We ran PBEsol+DMFT on cubic Mn-Ga compound MnGa4 (Im-3m) (+2% biaxial strain in the (111) plane, other dimensions held) and found that its largest long-lived d-shell local moment in the paramagnetic state is 0.773 μB, its largest instantaneous d-shell moment m_inst is 2.062 μB and its quasiparticle mass enhancement factor m*/m_b is 1.814.
We ran r²SCAN+D3(BJ) on Sc2B (P-3m1) (on the lattice of Sc2C) and found that its lowest zone-centre optic mode frequency (negative when imaginary) is 174.5 cm⁻¹.
We ran HSE on AgScO2 (R-3m) and found that its calculated band-gap energy is 0.0 eV. In the lab, AgScO2 (R-3m) shows an optical gap of 3.8 eV (powder, diffuse reflectance).
When tetragonal Rb2CaCl2I2 (I4/mmm) (+2% biaxial strain in the (001) plane) is calculated with LDA (remark: without LO-TO splitting), the highest-frequency Γ mode without LO–TO splitting is 273 cm⁻¹.
We ran LAK on Ag2Cu3 (R-3m) and found that its calculated band-gap energy is 0.0 eV.
When Zr2MoAu (P4/mmm) is calculated with r²SCAN+SOC, the volume per atom is 19 Å^3/atom.
When VMoCu2Al2 (P4mm) is calculated with LDA (remark: doubtful: it includes the strain energy of another functional's geometry), the formation energy referenced to the P4/nmm phases of VCuAl and MoCuAl is -3.817 meV atom⁻¹.
We ran r²SCAN on orthorhombic InGaAlAs3 (indium gallium aluminum arsenide) (Imm2) (on the lattice of InGaAlP3) and found that its mean nearest-neighbour distance is 2.404 Å and its average distance from the As site to its 4 nearest neighbors is 2.431 Å.
When hexagonal Sc2HfO (scandium hafnium oxide) (P63/mmc) is calculated with GGA-PBEsol, the resistivity ρ at 300 K is 57 uOhm cm.
When trigonal SrCa2S3 (strontium calcium sulfide) (P-3m1) is calculated with r²SCAN, the harmonic mean of the directional hole effective masses is 0.537 m0, the VRH shear modulus G is 39.82 GPa, the E_Hill is 97.23 GPa, the single-crystal elastic constant C11 is 107.8 GPa and the single-crystal elastic constant C12 is 29.64 GPa.
We ran r²SCAN on triclinic Cu2Hg2Sc2TeS5 (P1) and found that its effective mass of electrons is 0.34 m0.
When Cs2PtF4Cl2 (I4/mmm) (+2% uniaxial strain along [001], other dimensions held) is calculated with r²SCAN, the mean nearest-neighbour distance is 2.340 Å, the minimum first-shell distance around Cl is 2.317 Å and the largest Cl–ligand distance in the first coordination shell is 2.317 Å.
When tetragonal Ba2TiTaO6 (barium titanium tantalum oxide) (P4/mmm) is calculated with r²SCAN+D3(BJ), the volume per atom is 13 Å^3/atom.
We ran rMS-RPBEl on hexagonal Sc-Hf-Ti compound ScHf3Ti2 (P-62m) and found that its volume per atom is 21 Å^3/atom.
We ran r²SCAN on orthorhombic PrCu2B2 (praseodymium copper boride) (Fmmm) and found that its volume per atom is 13 Å^3/atom.
When tetragonal Mn-Pd-Ni compound Mn4Pd3Ni (P4/mmm) is calculated with HISS, the density of states N(E) averaged over approximately E_F ± 0.2 eV is 0.233 states/eV per atom, the degree of spin polarisation around E_F is -5.92 % and the maximum local spin moment is 4.542 μB.
When cubic NaLaRuH6 (sodium lanthanum ruthenium hydride) (F-43m) is calculated with r²SCAN, the volume per atom is 11 Å^3/atom.
We ran r²SCAN on trigonal Cs2LiInF6 (cesium lithium indium fluoride) (P-3m1) and found that its theoretical density is 4.533 g cm⁻³, its mean nearest-neighbour distance is 2.283 Å, its a is 6.306 Å, its lattice parameter c is 5.335 Å and its average distance from the In site to its 6 nearest neighbors is 2.078 Å.
We ran TM on rhombohedral W-Mo compound W4Mo3 (R-3m) and found that its calculated band-gap energy is 0.0 eV.
We ran GGA-PBEsol on orthorhombic Al3BSbAs3 (Amm2) (remark: doubtful) and found that its orientationally averaged electronic relative permittivity ε_r,∞ is 11.15 and its isotropically averaged refractive index n(λ → ∞) is 3.339.
We ran OFR2 on D019 MoIr3 (remark: doubtful) and found that its density of states N(E) averaged over approximately E_F ± 0.2 eV is 0.668 states/eV per atom.
When FeBiTe (P21/c) is calculated with HSE (remark: doubtful: the cells may differ in a second way, such as a distortion that only some of them made, so their differences needn't come from the stated change), the calculated band-gap energy is 0.7 eV.
When tetragonal Ag-Cu compound AgCu5 (P4/mmm) is calculated with r²SCAN, the a is 2.670 Å, the lattice parameter c is 10.48 Å, the theoretical density is 9.460 g cm⁻³, the mean nearest-neighbour distance is 2.524 Å, the minimum first-shell distance around Cu is 2.493 Å and the largest Cu–ligand distance in the first coordination shell is 2.735 Å.
When Ta3Nb4 (I4/mmm) (-1.6% biaxial strain in the (001) plane) is calculated with WC, the density of states N(E) averaged over approximately E_F ± 0.2 eV is 1.481 states/eV per atom.